First-principles data

NiFe [P4/nmm], +2% biaxial strain in the (110) plane | DFT (PBEsol) | net magnetization: 1.55 Bohr magnetons per atom; vs measured: unstrained Fe0.5Ni0.5 (alloy, Fm-3m): saturation moment per atom = 1.65 μB (magnetisation)
CaHfNi2C2 [P-4m2], -3% biaxial strain in the (001) plane | AM05 | electronic DOS in a window of about ±0.2 eV centered on the Fermi energy: 0.392 states/eV per atom | strain energy: 33.76 meV per atom | average in-plane normal stress (+ tensile, − compressive): -13.36 GPa
GaB2As3 [Imm2], -0.5% biaxial strain in the (001) plane | DFT (PBE) | calculated min. direct gap: 0.808 eV
Sr3VO4 [Pm-3m] | HSE06 hybrid DFT | largest on-site spin moment: 2.503 μ_B
GeBi2S2Te2, nanosheet | DFT-LDA | VBM depth below vacuum: 5.32 eV
Cu2ZnSnS4 [I-42m] | r2SCAN meta-GGA | enthalpy of formation: -0.58 eV atom⁻¹; vs measured: Cu2ZnSnS4 (I-4): formation enthalpy = -468 kJ/mol (at 298 K, by reaction calorimetry from simple sulphides)
In2Ga2AlAs5 [R3m], +2% uniaxial strain along [1-100] | DFT (PBE) | strain energy: 2.598 meV per atom | tension-positive uniaxial stress: 1.647 GPa
Tl2CdSe2O6 [R-3m] | MACE-MPA-0 (machine-learned potential) | lowest optical-branch frequency at the BZ center (negative for an imaginary mode): -49.44 cm⁻¹
TaSiC2 [Pm] | DFT (PBEsol) | electronic DOS in a window of about ±0.4 eV centered on the Fermi energy: 0.346 states/eV per atom
Te4Se5 [P1], P1 order with 44% unlike pairs | DFT (PBE) (remark: doubtful: it includes the strain energy of another functional's geometry) | total energy with respect to the P1 configuration with 89% unlike-atom pairs: 23.07 meV per atom
Mo3Se5S, nanosheet | PET-OMat-S (machine-learned potential) | enthalpy of formation: -0.72 eV atom⁻¹
B2 LaHg | PBEsol+SOC (remark: without LO-TO splitting) | highest-frequency Γ mode without LO–TO splitting: 79 cm⁻¹
HfZrTi2O8 [Cmm2], -1% uniaxial strain along [100] | DFT (PBEsol) | mean atomic volume: 11.4 Å^3/atom
RuCo2NiSi8 [Cmmm] | GFN1-xTB (tight binding) (remark: doubtful: it relaxed to a cell whose proportions differ from the given one's by over 8%) | lowest optical-branch frequency at the BZ center (negative for an imaginary mode): 47.03 cm⁻¹
SrZr3O6 [P4/mmm] | PBEsol+U | electronic DOS in a window of about ±0.2 eV centered on the Fermi energy: 0.540 states/eV per atom
HfTi2SiO8 [C2/m] | DFT (PBE) | m_h* (harmonic average over directions): 2.500 mₑ
SrCa4Co5 [P21/m] | DFT (PBE) | largest on-site spin moment: 1.200 μ_B
Y2RhZn [P4/mmm], +3% biaxial strain in the (001) plane, other dimensions held | r2SCAN meta-GGA | electronic DOS in a window of about ±0.2 eV centered on the Fermi energy: 0.703 states/eV per atom
Mg2AgCd [Fm-3m], at 4 GPa | DFT (PBE) | electronic DOS in a window of about ±0.2 eV centered on the Fermi energy: 0.256 states/eV per atom | average Fermi velocity: 13.08 10⁵ m/s
cubic K3Bi, +1% uniaxial strain along [110] | r2SCAN meta-GGA | lowest optical-branch frequency at the BZ center (negative for an imaginary mode): 53.65 cm⁻¹
Hf2SnPtS8 [P2/m], -2.4% uniaxial strain along [100] | PBE+D3(BJ) | unit-cell parameter a: 6.084 Å | unit cell dimension b: 3.624 Å | unit-cell parameter c: 11.27 Å | ρ_calc: 6.195 g/cm³ | ⟨d_NN⟩: 2.467 Å | shortest Hf nearest-neighbour distance: 2.508 Å
Cd3ZnTe4 [P3m1] | PET-OMAD-S (machine-learned potential) | enthalpy of formation: -0.37 eV atom⁻¹
NiRu2 [Immm] | PET-OMat-S (machine-learned potential) | enthalpy of formation: 0.08 eV atom⁻¹
PtSn3P2 [P1] | LAK | electronic DOS in a window of about ±0.4 eV centered on the Fermi energy: 0.090 states/eV per atom
SnSiO4 [C2] | DFT (PBE) | electron effective mass m*: 0.67 mₑ
Mn2FePtNi12 [Pmmm], -1% biaxial strain in the (010) plane | DFT (PBEsol) | electronic DOS in a window of about ±0.4 eV centered on the Fermi energy: 1.137 states/eV per atom | near-E_F spin polarization: -24.30 % | largest on-site spin moment: 3.156 μ_B | strain energy: 1.857 meV per atom | average in-plane normal stress (+ tensile, − compressive): -2.814 GPa
Mg2Cd2SSeTe2 [Pmm2], +0.5% biaxial strain in the (001) plane | DFT (PBEsol) | m_h* (harmonic average over directions): 0.295 mₑ
Hf2SSe2Te [P3m1], +2.4% biaxial strain in the (0001) plane | PBE+D3(BJ) | unit-cell parameter a: 3.799 Å | unit-cell parameter c: 12.19 Å | ρ_calc: 7.350 g/cm³ | ⟨d_NN⟩: 2.674 Å | shortest Te nearest-neighbour distance: 2.881 Å | longest Te bond length in the first coordination shell: 2.881 Å
GeSiO4 [C2], +1.6% biaxial strain in the (001) plane | DFT (PBEsol) | longest Ge bond length in the first coordination shell: 1.744 Å | out-of-plane strain ε_⊥ for the (001) orientation: -0.226 %
Pt3IrAl4 [R3], -1% uniaxial strain along [0001] | DFT (PBE) | calculated electronic band gap: 0.00 eV
TaV2N3 [P-6m2] | PET-OMat-S (machine-learned potential) | G_Hill: 234.5 GPa | Hill Young's modulus E_H: 571.4 GPa | second-order elastic constant C11: 648.3 GPa | second-order elastic constant C12: 167.5 GPa | second-order elastic constant C13: 153.6 GPa | second-order elastic constant C33: 809.2 GPa
Li8Te3O [Pm-3m] | revPBE | electron effective mass m*: 0.39 mₑ